vanadyl dibromide (Immm, No. 71), sheet, 1L by LDA => cleavage energy Ecl 0.19 J/m2
CsKAgSb (cesium potassium silver antimonide) (Ama2, No. 40), (110) slab, 10.2 Å thin film by PET-OMat-S (machine-learned potential) => E_surf 0.31 J/m2
Mg-Au-In compound Mg₃Au₂In (Pmc2₁, No. 26), (110) slab, 4.0 Å thin film by PBEsol (remark: doubtful) => DOS near EF (about ±0.2 eV) 0.481 states/eV per atom
AlInAsSb(11-20) slab (R3m, No. 160), 6.5 Å thin film by PBEsol => E_vac − E_VBM 4.94 eV
HfRhNiZn (I-4m2) by PBEsol => volume per atom 14.2 Å³ per atom
NaBTiO₄ (I-4, No. 82) by PBEsol => calculated Eg 4.09 eV
Nb₃TiC₂N₂ (I4/mmm, No. 139), substitutional Hf on the Nb site (next to 2 C and 4 N), 1 of 12 replaced by MS0 (remark: doubtful: it includes the strain energy of another functional's geometry) => substitutional energy -1.51 eV
InGa₃Al₂As₆ (indium gallium aluminum arsenide) (C2, No. 5), (100) slab, 12.1 Å thin film by r2SCAN => calculated minimum vertical band gap 1.306 eV
La₆IrTe₂ (lanthanum iridium telluride) (P31m, No. 157), neutral La self-interstitial, supercell size: 27 atoms, reference: pure elements by r2SCAN+D3(BJ) => formation enthalpy 2.29 eV
strontium telluride(11-20) slab (P6₃/mmc, No. 194), 11.5 Å thin film by vdW-DF2 => electron affinity 2.69 eV; vs lab value: SrTe (Fm-3m): electron affinity = 2.4 eV (temperature dependence of conductivity and thermionic emission)
LaIr₂SnSb (lanthanum iridium tin antimonide) (Cmme, No. 67), substitutional Ge on the Sn site, 1 of 6 replaced by optB88-vdW (remark: doubtful: it includes the strain energy of another functional's geometry) => substitutional energy -0.44 eV
Zn₃MgSTe₃ (Pm, No. 6), substitutional P on the Te site (next to 2 Mg and 2 Zn), 1 of 12 replaced by r2SCAN => a-axis lattice constant 7.247 Å, b lattice parameter 4.202 Å, unit-cell parameter c 7.384 Å, mean dopant–neighbour distance over the 4 closest atoms 2.384 Å, ΔV_atom/V_atom -2.318 %
Al₂GaPSb₂ (Imm2, No. 44) by PBEsol => θD from the mean sound velocity 316.1 K
delafossite silver indium oxide, substitutional Cr on the Ag site, 14.3% Cr-doped by r2SCAN => calculated largest gap near EF 0.455 eV, calculated energy gap between occupied and unoccupied states 0.000 eV; vs lab value: undoped AgInO2 (R-3m): band gap = 2.0 eV
tetragonal hafnia, substitutional Fe on the Hf site, 1 of 16 replaced by r2SCAN => total spin moment per cell 4 μ_B, largest single-site spin moment (m_max) 3.226 μ_B
CdAg₂SiSe₄ (I-42m, No. 121), substitutional Pt on the Ag site, 1 of 8 replaced by WC (remark: doubtful) => total spin moment per cell 0.255 μ_B, largest single-site spin moment (m_max) 0.099 μ_B